Simulation summary

r2SCAN+SOC run on CaSn₂O₅ (P-1), holes finished: S at carrier concentration 1e+18 cm⁻³ and T = 600 K = 811 μV/K, S at carrier concentration 1e+19 cm⁻³ and T = 600 K = 612 μV/K, S at carrier concentration 1e+20 cm⁻³ and T = 600 K = 414 μV/K, S at carrier concentration 1e+21 cm⁻³ and T = 600 K = 217 μV/K
r2SCAN+U run on C-type VP3O9 (Cc) finished: mean atomic volume = 12.3 Å^3/atom [measured: volume 12.14 Å³/atom (diffraction)]
r2SCAN+SOC run on yttrium orthoborate (Cmcm), holes finished: S at carrier concentration 1e+18 cm⁻³ and T = 900 K = 805 μV/K, S at carrier concentration 1e+19 cm⁻³ and T = 900 K = 607 μV/K, S at carrier concentration 1e+20 cm⁻³ and T = 900 K = 408 μV/K, S at carrier concentration 1e+21 cm⁻³ and T = 900 K = 209 μV/K
r2SCAN meta-GGA run on KLaPdO₃ (C2/m), at 300 K finished: lattice contribution to the thermal conductivity along a within one grain of size 100 nm = 3.0 W m-1 K-1, grain-interior phonon thermal conductivity parallel to b at 100 nm grain size = 3.8 W m-1 K-1, lattice contribution to the thermal conductivity along c within one grain of size 100 nm = 1.2 W m-1 K-1
r2SCAN meta-GGA run on Sn3O4 (P42/mbc) finished: largest phonon frequency in the Brillouin zone = 622 cm⁻¹, mean phonon frequency = 299 cm⁻¹, Debye temperature θ_D from the average phonon frequency = 573 K, maximum phonon gap = 20 cm⁻¹, zero-point vibrational energy = 55.5 meV/atom, specific heat at constant volume at 298 K = 0.339 J/g·K
r2SCAN meta-GGA run on MgZn₃(CO₃)₄ (R-3) finished: specific heat at constant volume at 298 K = 0.666 J/g·K
r2SCAN meta-GGA run on calcium zirconium hexafluoride (Cmme) finished: mean atomic volume = 12.8 Å^3/atom
r2SCAN+rVV10 run on monoclinic niobium(IV) telluride (C2/m) finished: heat of formation = -0.55 eV/atom
r2SCAN meta-GGA run on MgTa₂N₄ (Cmcm) finished: atomisation energy per atom including spin-orbit effects = 6.33 eV/atom
r2SCAN+U run on Gd₂W₂O₇ (I4₁/a) finished: averaged Gd self-IFC = 188 N/m, averaged W self-IFC = 450 N/m, averaged O self-IFC = 197 N/m
r2SCAN+SOC run on BiMg₂O₂(PO₄) (Cmcm), holes finished: S at carrier concentration 1e+18 cm⁻³ and T = 900 K = 838 μV/K, S at carrier concentration 1e+19 cm⁻³ and T = 900 K = 639 μV/K, S at carrier concentration 1e+20 cm⁻³ and T = 900 K = 441 μV/K, S at carrier concentration 1e+21 cm⁻³ and T = 900 K = 243 μV/K
r2SCAN+U run on BaNi(SeO4)2 (R-3) finished: square root of the per-axis mean-square displacement (MSD) of Ba at 298 K = 0.105 angstrom, square root of the per-axis mean-square displacement (MSD) of Ni at 298 K = 0.081 angstrom, square root of the per-axis mean-square displacement (MSD) of Se at 298 K = 0.078 angstrom, square root of the per-axis mean-square displacement (MSD) of O at 298 K = 0.105 angstrom